At the r2SCAN meta-GGA level, BaPd4Se6 [C2/m, #12] shows a calculated density of 6.34 g/cm³, an E_hull (compound itself excluded from the hull) of 32 meV per atom and an E_coh of 3.76 eV atom⁻¹.
At the r2SCAN meta-GGA level, YAl2Si2 [P-3m1] shows a calculated density of 3.30 g/cm³, an E_hull (compound itself excluded from the hull) of -12 meV per atom, an E_coh of 4.54 eV atom⁻¹ and a density of states at the Fermi level of 0.31 per eV per atom.
According to r2SCAN meta-GGA, MgAl2O4 [Imma] has an average volume per atom of 9 A^3/atom. In the lab, MgAl2O4 (Fd-3m) shows a volume of 9.45 Å³/atom (diffraction).
According to r2SCAN+rVV10, Fr3AuPb4 [P-4m2] has a K0 of 15 GPa.
According to r2SCAN meta-GGA, MgZn2P2 [P42/nmc, #137] has an average volume per atom of 19 A^3/atom.
At the r2SCAN meta-GGA level, Mn3Be [Pm-3n, #223] shows a total magnetic moment per atom of 0.0 μB per atom.
At the DFT (PBE) level, Ta5W3PdS [P4/nmm, #129] shows a calculated density of 15.58 g/cm³, an E_hull (compound itself excluded from the hull) of 13 meV per atom, an E_coh of 7.55 eV atom⁻¹ and a density of states at the Fermi level of 0.57 per eV per atom.
According to r2SCANh, NaGeO(AsO4) [C2/c, #15] has a calculated smallest valence-to-conduction band separation at the same k-point of 4.24 eV and a calculated density of 4.75 g/cm³.
At the HSE06 with 10% exact exchange level, KCrF3 [P3121, #152] (share: 10) shows a HSE06 gap at a Fock exchange fraction of 10% of 1.34 eV.
According to r2SCAN+rVV10, LiEuInS3 [Cmcm, #63] has a ΔEf of -1.5 eV atom⁻¹.
At the r2SCAN+D3 level, CaF2·6H2O [C2, #5] shows a calculated density of 1.68 g/cm³ and an E_hull (compound itself excluded from the hull) of 34 meV per atom.
According to r2SCAN+U fit to orders, LiNiFeO3 [C2/m, #12] has a magnon bandwidth from energy mapping of 146 meV, a paramagnetic Curie temperature θp by total-energy mapping of magnetic orders of -383 K, a magnon speed from a fit to the energies of magnetic configurations of 26.2 km/s and a T_N^MF (total-energy mapping) of 661 K.
At the r2SCAN meta-GGA level, Sr2GdBiO6 [P21/c, #14] (remark: the magnetic order is undecided) shows a maximum on-site magnetic moment of 6.83 μ_B, a μ_0M_s of 0.00 T and a FM stabilisation energy against the most favourable competing order of 0.0 meV per magnetic atom.
At the r2SCAN meta-GGA level, SiHS [I41, #80] shows a total magnetic moment per atom of 0.0 μB per atom.
According to r2SCAN meta-GGA, Ca6FeN5 [P63/mcm, #193] (remark: the magnetic order is undecided) has a total magnetic moment per atom of 0.0 μB per atom.
According to DFT (PBE), cubic GaN has a ΔEf of -0.4 eV atom⁻¹. When GaN (P63mc) is measured, the formation enthalpy is -37.7 kcal/mol (standard heat of formation extracted from N2 equilibrium pressure curve, equilibrium N2 pressure).